Computed values

[HSE06] Ag2SO4 (space group Fddd): calculated energy band gap = 3.12 eV; vs experiment: band gap = 3.86 eV (orthorhombic, powder, 300 K, UV-vis-NIR diffuse reflectance)
[r2SCAN] SrRuSbO6 (space group P312): calculated energy band gap = 1.31 eV
[r2SCAN] SnRh2Th (space group I4/mmm), without spin polarization: calculated energy band gap = 0.00 eV
[HSE06] RbBF4 (space group I41/amd): calculated energy band gap = 10.22 eV
[HSE06] AuTlS2 (space group Cmcm): calculated energy band gap = 0.76 eV
[HSE06] GaCaSiH (space group P-3m1): calculated energy band gap = 0.67 eV
[HSE06] Rb2LiInI6 (space group R-3): calculated energy band gap = 1.96 eV
[GW (G0W0 from r2SCAN)] Tl2TeI2Cl4 (space group I4/m): calculated energy band gap = 3.11 eV
[r2SCAN+rVV10] Au3BaCsSb2 (space group R-3m): calculated energy band gap = 0.13 eV
[r2SCANh] CuB2PS2 (space group Cc): calculated energy band gap = 1.78 eV
[HSE06] La3Sb2Te4 (space group Pmmn): calculated energy band gap = 0.00 eV
[HSE06] V2SrO6 (space group C2/m): calculated energy band gap = 4.25 eV
[HSE06] LaBiI6 (space group P-6): calculated energy band gap = 2.44 eV
[HSE06] ZnAg2I4 (space group I-4): calculated energy band gap = 3.16 eV
[HSE06] B-type Nd2O3 (remark: 4f levels left out): calculated energy band gap = 5.14 eV; vs experiment: Nd2O3 (P-3m1): optical gap = 4.7 eV (at an unstated temperature, on a single crystal)
[PBE] Lu3Zr3B2S4 (space group P-3m1), no spin: calculated energy band gap = 0.00 eV